DFT results

ordered InP$_{0.75}$As$_{0.25}$ (I$\bar{4}$2m) by PBE0 → theoretical smallest direct gap 1.755 eV
ZrO2 (P42/nmc), -1.5% biaxial strain in the (001) plane by PBE0@PBE → theoretical smallest direct gap 6.972 eV [lab value: ZrO2 (tetragonal, P42/nmc): smallest direct gap 5.87 eV (film, nanostructure, 5 nm layers in Al2O3 nanolaminate, Al2O3 absorption subtracted, optical transmission and reflection)]
MoO$_{3}$, two-dimensional (2D) nanosheet, under an in-plane biaxial strain of +2.4% by HSE06@PBE → theoretical smallest direct gap 4.564 eV
Nb$_{2}$O$_{5}$ (P2/m), -1% uniaxial strain parallel to [010] by GLLB-SC → theoretical smallest direct gap 4.691 eV [lab value: unstrained Nb2O5 (orthorhombic, Pbam): band gap 3.5 eV]
zinc-blende SZn, under biaxial strain of -1% in the (111) plane by HSE06 hybrid DFT → theoretical smallest direct gap 2.960 eV [lab value: unstrained SZn (β, F-43m): band gap 3.54 eV (300 K)]
Al4Se3S (P3m1) by r2SCAN+D3(BJ) → theoretical smallest direct gap 2.744 eV
wurtzite MgTe (P63mc), +1% biaxial strain in the (11-20) plane by HSE03 → theoretical smallest direct gap 2.978 eV [lab value: unstrained MgTe (β, wurtzite, P63mc): band gap 3.49 eV (direct)]
Al$_{3}$N$_{4}$Y (P3m1) by PBE0@PBE → theoretical smallest direct gap 4.540 eV
BiIn$_{5}$Sb$_{4}$ (R3m), in the unit cell of Ga$_{5}$Sb$_{4}$Bi by PBE0 → theoretical smallest direct gap 1.186 eV
SnPbSTe (R3m), at 1.5 GPa by DFT (PBE) (remark: doubtful: the gap is so narrow that the bands may be crossed or inverted) → theoretical smallest direct gap 0.134 eV
orthorhombic BaI$_{2}$, under uniaxial strain of +2.25% in the [100] direction, other dimensions fixed by PBE0 → theoretical smallest direct gap 5.172 eV
ordered MoSe$_{0.25}$Te$_{1.75}$ (P3m1), +0.5% uniaxial strain parallel to [1$\bar{1}$00] by DFT-LDA → theoretical smallest direct gap 0.637 eV
BaO$_{6}$SrZr$_{2}$ (Fm$\bar{3}$m), under biaxial strain of -0.8% in the (111) plane by HSE06@PBE → theoretical smallest direct gap 5.111 eV
ordered In$_{0.4}$Ga$_{0.6}$As (R3m) by r2SCAN meta-GGA → theoretical smallest direct gap 0.194 eV [lab value: In0.4Ga0.6As (alloy, F-43m): band gap 0.9 eV (polycrystal, direct, n-type, extrapolated to 0 K, optical absorption)]
ordered Ge$_{0.5}$Si$_{0.5}$O$_{2}$ (F$\bar{4}$3m), pressurized to 5 GPa by B3LYP → theoretical smallest direct gap 6.629 eV
marcasite-type P$_{2}$Ru, +3% uniaxial strain parallel to [100] by DFT (PBEsol) → theoretical smallest direct gap 0.906 eV
NbO$_{4}$Y (P2$_{1}$), pressurized to 6 GPa by HSE06 hybrid DFT → theoretical smallest direct gap 3.987 eV [lab value: NbO4Y (C2/c) at ambient pressure: optical gap 4.4 eV (luminescence excitation spectrum)]
O$_{2}$Si (Pna2$_{1}$) by HSE06@PBE → theoretical smallest direct gap 7.461 eV [lab value: O2Si (P42/mnm): optical gap 8.75 eV (single crystal, 290 K, optical absorption threshold)]
ordered AlSe$_{0.25}$S$_{0.75}$ (P3m1) by r2SCAN+D3(BJ) → theoretical smallest direct gap 2.736 eV
In3Ga3WO12 (R3), +2% biaxial strain in the (0001) plane by r2SCAN+rVV10 → theoretical smallest direct gap 2.837 eV
GeO$_{2}$Zn (P4mm) by LAK → theoretical smallest direct gap 2.514 eV
LaO$_{8}$Ta$_{2}$Y (C2), under biaxial strain of -1.6% in the (100) plane by DFT (PBEsol) → theoretical smallest direct gap 4.035 eV
BiHf$_{2}$KO$_{6}$ (Pmm2), pressurized to 7.5 GPa by optB88-vdW → theoretical smallest direct gap 3.824 eV
Ba$_{3}$HfO$_{9}$Ti$_{2}$ (P4/mmm) by rSCAN → theoretical smallest direct gap 2.239 eV